Calculated properties

At the r2SCAN level, Sr₃Ca₃RhPd₂ [Pnma] shows a V/N of 29.1 Å³ per atom.

According to r2SCAN+rVV10, Nd₃AlBr₃ [Pm-3m] has a V/N of 30.8 Å³ per atom.

At the r2SCAN level, VCoPt₂ [I4/mmm] shows a V/N of 13.7 Å³ per atom.

According to r2SCAN, ScHfTi₂N₄ [R3m] has a V/N of 10.5 Å³ per atom.

According to r2SCAN, SnGe₁₅Si₈ [P-42m] has a V/N of 22.2 Å³ per atom.

According to r2SCAN, HgAl₈B₁₄ [P-6m2] has a V/N of 9.4 Å³ per atom.

According to r2SCAN+rVV10, Ba₂Ge₂Te [I-42d] has a V/N of 39.8 Å³ per atom.

According to r2SCAN+rVV10, CsSc₃Zr₄N₈ [P2/m] has a V/N of 13.0 Å³ per atom.

At the r2SCANh level, BiTa₃O₉ [P2₁/m] shows a V/N of 12.8 Å³ per atom.

According to r2SCAN, NiCu₂Sn₃ [R-3c] has a V/N of 17.9 Å³ per atom.

At the r2SCAN level, Zr [Cmcm] shows a V/N of 23.3 Å³ per atom. When Zr (Im-3m) is measured, the volume is 23.72 Å³/atom (diffraction).

According to r2SCAN, BaSr₂Fe₂N₄ [Pnnm] has a V/N of 18.7 Å³ per atom.

At the r2SCAN+rVV10 level, Cd2SiO4 [R-3] shows a V/N of 13.7 Å³ per atom.

At the r2SCAN level, Hf16Ta2CdGa4C12Bi4 [P2/m] shows a V/N of 17.3 Å³ per atom.

According to r2SCAN, Mg₃HgB₆O₁₃ [Cm] has a V/N of 9.4 Å³ per atom.

At the r2SCAN level, Co4OsPt3 [P-6m2] shows a V/N of 13.2 Å³ per atom.

According to r2SCAN+D4, Nb₃Te₂I₄ [C2/m] has a V/N of 30.1 Å³ per atom.

According to r2SCAN, Mg₃Pt₅B [Pmc2₁] has a V/N of 14.7 Å³ per atom.

According to r2SCAN, orthorhombic Y₃Ge₅ has a V/N of 21.5 Å³ per atom.

At the r2SCAN level, La2CoSi [P63/mmc] shows a V/N of 27.9 Å³ per atom.

At the r2SCAN+rVV10 level, Hg₂TaF₆ [P-31c] shows a V/N of 16.1 Å³ per atom.

At the r2SCAN level, Ce₇Y₂Pt₂Pa₂O₂₄ [Imm2] shows a V/N of 13.2 Å³ per atom.

According to r2SCAN+rVV10, NbIn₃₂Sn₁₆Te₁₅ [P2] has a V/N of 35.0 Å³ per atom.

According to r2SCAN+rVV10, LiLa₃GeS₇ [P6₃] has a V/N of 22.5 Å³ per atom.